Computed values

| compound | space group | system | method | remark | result | experiment |
|---|---|---|---|---|---|---|
| HfPd6Cd | P4/mmm | on the lattice of HfPd6In | HISS | - | density of states within about 0.2 eV of the Fermi level 0.242 states/eV per atom | - |
| CaO6Ta2 | C2/m, No. 12 | - | PBEsol | - | volume 14 Å³ per atom | CaO6Ta2 (Pnma): volume 12.41 Å³/atom (diffraction) |
| STa | P-6m2, No. 187 | - | r²SCAN | - | density of states within about 0.2 eV of the Fermi level 0.576 states/eV per atom; mean Fermi velocity 6.647 10⁵ m/s; shear modulus (Hill average) 101.7 GPa; Young's modulus (Hill average) 262.6 GPa; elastic constant C11 316.6 GPa; elastic constant C12 137.5 GPa | - |
| C3MoSi2 | P63mc, No. 186 | - | MACE-MPA-0 (machine-learned potential) | - | shear modulus (Hill average) 104.5 GPa; Young's modulus (Hill average) 262.5 GPa; elastic constant C11 327.2 GPa; elastic constant C12 87.37 GPa; elastic constant C13 110.5 GPa; elastic constant C33 349.1 GPa | - |
| Rb2AuCl | Cmcm | - | CAM-B3LYP | - | calculated smallest direct gap 3.495 eV | - |
| CoGe2Hf | P4/nmm, No. 129 | +4.5% (110) biaxial strain | LDA | - | density of states within about 0.2 eV of the Fermi level 0.564 states/eV per atom | - |
| CaPt2Zr | P4/mmm, No. 123 | - | LDA (VWN) | doubtful | density of states within about 0.2 eV of the Fermi level 0.574 states/eV per atom; mean Fermi velocity 5.035 10⁵ m/s | - |
| PbCdSn2Se4 | P2/m | -1.5% uniaxial strain along [100] | PET-MAD-S 1.6 (machine-learned potential) | - | volume 27 Å³ per atom | - |
| Cd4Hg2STe5 | P3m1 | -1% biaxial strain in the (0001) plane | r²SCAN | without LO-TO splitting | top optical phonon 262 cm⁻¹ | - |
| Br5GaLi4 | I4/m, No. 87 | - | rev-vdW-DF2 | doubtful: it includes the strain energy of another functional's geometry | energy of formation -1.5 eV per atom | - |
| Hf3S3Se2Te | R3, No. 146 | - | r²SCAN+D3(BJ) | - | energy of formation -1.6 eV per atom | - |
| Ca2CoIn4Ni | Amm2, No. 38 | in the Ca2NiAuIn4 lattice | optB88-vdW | - | density of states within about 0.2 eV of the Fermi level 0.719 states/eV per atom; spin polarisation near the Fermi level -20.56 %; largest spin moment on one atom 0.518 μB | - |